isotropic Eliashberg theory in PBEsol gives CaLaSi4 in P6/mmm a superconducting transition temperature from isotropic Eliashberg theory of 3.5 K.
r²SCAN gives LuOsB2 in Pnma, no. 62 a magnetization M of 0.00 μB/atom.
HSE06 with spin-orbit coupling gives Ga3PTe3 in C2221, no. 20 a HSE06+SOC band gap of 1.05 eV, a HSE06 spin-splitting energy ΔE at the VBM of 11 meV, a VBM Rashba splitting coefficient calculated with HSE06 of 0.30 eV Å, a HSE06 VB-edge uniaxial spin fraction of 96 %, an overall proportion of VBM spin polarization along one axis from HSE06 of 88 % and a CBM spin splitting (HSE06) of 46 meV.
r²SCAN+rVV10 gives CsIO2F2 in Cmcm, no. 63 a calculated minimum direct band gap of 5.11 eV. Experiment gives CsIO2F2 (Pca21) a band gap of 4.5 eV (powder).
r²SCAN gives LaY2In in P4/mmm, no. 123 a density of 5.88 g cm⁻³, a cohesive energy Ec of 3.98 eV atom⁻¹ and a Fermi-level density of states of 0.669 per eV per atom.
HSE predicts that K4MgZnO4 in I222 has a magnetization M of 0.00 μB/atom.
r²SCAN gives double perovskite Ba2ScTaO6 in Fm-3m, no. 225 a high-frequency dielectric constant ε∞ (r2SCAN) of 4.55.
PBEsol with the coupling to phonons gives AuBi in P63/mmc a Sommerfeld coefficient of 3.14 mJ/(mol K²).
HSE gives In2W2O7 in P-1 a calculated E_gap of 1.68 eV.
a calculation of effective masses (r²SCAN on HSE06's structure, without spin-orbit coupling) gives RbNbSe2 in P63/mmc, no. 194 a hole effective mass in the lightest direction of 0.36 mₑ, an effective hole mass mh* along the direction of largest mass of 0.72 mₑ, a splitting between the top two valence bands at the VBM of 0.77 eV, a smallest vertical gap to the next band up among states near the conduction band edge of 0.00 eV, a smallest separation ΔE_min to the next band for near-edge hole states of 0.52 eV and a r2SCAN mean effective mass m* of the heavier carrier type of 0.86 mₑ.
r²SCAN, of the electrons alone, at long wavelengths predicts that Li2SO4·H2O in P21, no. 4 has an optical index n of 1.481 and a refractive index anisotropy (Δn) of 0.031. In experiments on it, the refractive index is 1.4596 (monoclinic, at 589 nm, least principal value) and the size of the birefringence is 0.024 (single crystal, at 1064 nm).
HSE gives Ba2ZrTiO6 in Fm-3m, no. 225 a calculated E_gap of 3.89 eV. Experiment gives Ba2ZrTiO6 (alloy, Pm-3m) a band gap of 3.3 eV (diffuse reflectance).
r²SCAN predicts that TiNb2O7 in Cm, no. 8 has a magnetization M of 0.00 μB/atom.
r²SCAN gives TiNbO3N in P-1, no. 2 a formation energy from the elements of -2.61 eV atom⁻¹.
r²SCAN predicts that LaB5C in P4mm, no. 99 has a density of 4.98 g cm⁻³, an E_compound − E_competing phases of 202 meV/atom, a cohesive energy Ec of 6.43 eV atom⁻¹ and a Fermi-level density of states of 0.21 per eV per atom.
r²SCAN+rVV10 gives ScTaS4 in P2/c, no. 13 a magnetization M of 0.00 μB/atom.